Calculated properties

| compound | space group | system | functional | remark | result | measured |
|---|---|---|---|---|---|---|
| MgZn$_2$O$_3$ (magnesium zinc oxide) | P3m1, no. 156 | (10$\bar{1}$0) in-plane biaxial strain of +1.5%, no out-of-plane cell relaxation | GGA-PBEsol | - | mean nearest-neighbour distance 1.992 Å; shortest Zn nearest-neighbour distance 1.993 Å; first-shell Zn bond distance (max.) 2.006 Å | - |
| CLuRe$_2$Si | Cmcm, no. 63 | in the unit cell of LaRe$_2$SiC | GGA-PBE | - | mean nearest-neighbour distance 2.241 Å; average Lu-site bond length (17 nearest neighbors) 3.220 Å | - |
| Al$_2$As$_6$In$_5$P | Imm2, no. 44 | (001) in-plane biaxial strain of -1.5%, no out-of-plane cell relaxation | GGA-PBEsol | - | mean nearest-neighbour distance 2.532 Å; shortest P nearest-neighbour distance 2.531 Å; first-shell P bond distance (max.) 2.531 Å | - |
| Zr$_3$Ti$_2$N$_5$ (zirconium titanium nitride) | C2/m, no. 12 | (100) in-plane biaxial strain of -4.5%, no out-of-plane cell relaxation | GGA-PBE | - | mean nearest-neighbour distance 2.099 Å; shortest Zr nearest-neighbour distance 2.142 Å; first-shell Zr bond distance (max.) 2.282 Å | - |
| SrCo$_2$As$_2$ (strontium cobalt arsenide) | I4/mmm, no. 139 | shear strain of +6.75% between the [001] and [110] directions | GGA-PBEsol | - | mean nearest-neighbour distance 2.452 Å; shortest Co nearest-neighbour distance 2.293 Å; first-shell Co bond distance (max.) 2.315 Å | - |
| Rh-Pd-Ni compound RhPd$_2$Ni | Pmm2, no. 25 | in the unit cell of CoPd$_2$Ni | GGA-PBEsol | - | mean nearest-neighbour distance 2.560 Å; average Rh-site bond length (12 nearest neighbors) 2.606 Å | - |
| La4InSnSi4 | P4/m | on the lattice of La4InSnGe4 | GGA-PBE | - | mean nearest-neighbour distance 2.866 Å; mean distance between the Si site and its first-shell neighbors 2.403 Å | - |
| WO3 | P4/nmm | - | r²SCAN | doubtful | mean nearest-neighbour distance 1.829 Å; unit-cell edge length c 3.950 Å; smallest separation between any tungsten atom and another atom 1.757 Å | a = 5.303, c = 3.935 Å (diffraction) |
| gamma-HTi | P4$_2$/mmc, no. 131 | (001) in-plane biaxial strain of +3%, no out-of-plane cell relaxation | GGA-PBE | - | mean nearest-neighbour distance 1.904 Å; shortest Ti nearest-neighbour distance 1.904 Å; first-shell Ti bond distance (max.) 1.904 Å | - |
| BaSe$_2$SnTe | - | 2D sheet | rev-vdW-DF2 | - | mean nearest-neighbour distance 2.975 Å; vertical height h between the lowest and highest atoms 7.764 Å; a 4.277 Å; average Ba-site bond length (3 nearest neighbors) 3.044 Å | - |
| C$_2$CoN$_2$S$_2$ | - | 2D sheet, in-plane ε$_{xx}$ = ε$_{yy}$ = +2% | LDA | - | mean nearest-neighbour distance 1.402 Å; vertical height h between the lowest and highest atoms 2.739 Å; shortest N nearest-neighbour distance 1.177 Å; first-shell N bond distance (max.) 1.177 Å | - |
| Li$_6$ZnO$_4$ (lithium zinc oxide) | P4$_2$/nmc, no. 137 | (001) in-plane biaxial strain of +1.5%, no out-of-plane cell relaxation | GGA-PBE | - | mean nearest-neighbour distance 1.961 Å; shortest O nearest-neighbour distance 1.931 Å; first-shell O bond distance (max.) 2.141 Å | - |
| Mn-Fe-Co compound Mn$_3$Fe$_9$Co$_4$ | Pmmm, no. 47 | +1.5% strain along [001], no Poisson relaxation | GGA-PBE | - | mean nearest-neighbour distance 2.466 Å; shortest Co nearest-neighbour distance 2.467 Å; first-shell Co bond distance (max.) 2.472 Å | - |
| cubic BaO$_3$Ti | - | (001) in-plane biaxial strain of -4.5%, no out-of-plane cell relaxation | GGA-PBEsol | - | mean nearest-neighbour distance 2.075 Å; shortest Ba nearest-neighbour distance 2.687 Å; first-shell Ba bond distance (max.) 2.751 Å | - |
| BrMg$_2$P | - | 2D sheet | GGA-PBEsol | - | mean nearest-neighbour distance 2.491 Å; vertical height h between the lowest and highest atoms 3.849 Å; a 4.228 Å; mean distance between the Mg site and its first-shell neighbors 2.433 Å | - |
| Ti$_2$NbVO$_8$ (titanium niobium vanadium oxide) | Pmmm, no. 47 | (100) in-plane biaxial strain of +2%, no out-of-plane cell relaxation | GGA-PBEsol | - | mean nearest-neighbour distance 1.975 Å; shortest O nearest-neighbour distance 1.958 Å; first-shell O bond distance (max.) 2.050 Å | - |
| MoHf$_2$C$_3$ (molybdenum hafnium carbide) | P6$_3$mc, no. 186 | +4.5% strain along [11$\bar{2}$0], no Poisson relaxation | GGA-PBEsol | - | mean nearest-neighbour distance 2.076 Å; shortest Hf nearest-neighbour distance 2.153 Å; first-shell Hf bond distance (max.) 2.319 Å | - |
| CSi$_5$ | I$\bar{4}$m2, no. 119 | shear strain of +0.75% between the [100] and [001] directions | GGA-PBEsol | - | mean nearest-neighbour distance 2.158 Å; shortest Si nearest-neighbour distance 2.032 Å; first-shell Si bond distance (max.) 2.300 Å | - |
| GePt$_6$Si$_2$ | P$\bar{6}$, no. 174 | shear strain of +1.8% between the [0001] and [11$\bar{2}$0] directions | GGA-PBEsol | - | mean nearest-neighbour distance 2.457 Å; shortest Ge nearest-neighbour distance 2.421 Å; first-shell Ge bond distance (max.) 2.421 Å | - |
| Al$_2$Te$_3$ (aluminum telluride) | R3, no. 146 | shear strain of +4.5% between the [1$\bar{1}$00] and [0001] directions | GGA-PBE | - | mean nearest-neighbour distance 2.600 Å; shortest Te nearest-neighbour distance 2.536 Å; first-shell Te bond distance (max.) 3.019 Å | - |
| BaSnO3 | Imma | on the lattice of BaPbO3 | GGA-PBE | - | mean nearest-neighbour distance 2.329 Å; average Sn-site bond length (6 nearest neighbors) 2.185 Å | - |
| KLaS$_4$Si | P2$_1$/m, no. 11 | -1.5% strain along [100], no Poisson relaxation | r²SCAN | - | mean nearest-neighbour distance 2.379 Å; shortest La nearest-neighbour distance 2.886 Å; first-shell La bond distance (max.) 2.978 Å | - |
| paraelectric PSe$_3$Sn | - | in the unit cell of SnPS$_3$ | GGA-PBE | - | mean nearest-neighbour distance 2.366 Å; mean distance between the Se site and its first-shell neighbors 2.209 Å | - |
| MoCrC$_2$ (molybdenum chromium carbide) | P$\bar{3}$m1, no. 164 | in the unit cell of MoVC$_2$ | GGA-PBEsol | - | mean nearest-neighbour distance 2.118 Å; average Cr-site bond length (6 nearest neighbors) 2.089 Å | - |
| SrTiO3 | Pm-3m | on the lattice of SrHfO3 | GGA-PBEsol | - | mean nearest-neighbour distance 2.216 Å; average Ti-site bond length (6 nearest neighbors) 2.046 Å | - |
| SnS$_2$ (tin sulfide) | - | 2D sheet, in-plane ε$_{xx}$ = ε$_{yy}$ = +3% | GGA-PBE | - | mean nearest-neighbour distance 2.629 Å; vertical height h between the lowest and highest atoms 2.881 Å; shortest Sn nearest-neighbour distance 2.629 Å; first-shell Sn bond distance (max.) 2.629 Å | - |
| Al$_8$C$_4$OS$_3$ | R3m, no. 160 | (0001) in-plane biaxial strain of +1.5%, no out-of-plane cell relaxation | GGA-PBEsol | - | mean nearest-neighbour distance 2.007 Å; shortest Al nearest-neighbour distance 1.890 Å; first-shell Al bond distance (max.) 2.022 Å | - |
| Pb3GeSe4 | - | sheet | GGA-PBE | - | mean nearest-neighbour distance 2.799 Å; vertical height h between the lowest and highest atoms 2.533 Å; a 7.392 Å; average Pb-site bond length (4 nearest neighbors) 2.933 Å | - |
| RuPtNi$_2$Ge$_4$ (ruthenium platinum nickel germanide) | Pm, no. 6 | (010) in-plane biaxial strain of +1.5%, no out-of-plane cell relaxation | LDA | - | mean nearest-neighbour distance 2.390 Å; shortest Pt nearest-neighbour distance 2.450 Å; first-shell Pt bond distance (max.) 2.954 Å | - |
| AgAsBiI | R3m, no. 160 | in the unit cell of AgBiPI | PBE+D3(BJ) | - | mean nearest-neighbour distance 2.832 Å; average As-site bond length (6 nearest neighbors) 2.805 Å | - |
| ZrTiSe$_4$ (zirconium titanium selenide) | I$\bar{4}$m2, no. 119 | +3% strain along [100], no Poisson relaxation | GGA-PBEsol | - | mean nearest-neighbour distance 2.556 Å; shortest Ti nearest-neighbour distance 2.507 Å; first-shell Ti bond distance (max.) 2.668 Å | - |
| SnPtS2Se2 | - | sheet, -1.2% biaxial strain in its plane | GGA-PBE | - | mean nearest-neighbour distance 2.481 Å; vertical height h between the lowest and highest atoms 2.956 Å; shortest Se nearest-neighbour distance 2.508 Å; first-shell Se bond distance (max.) 2.703 Å | - |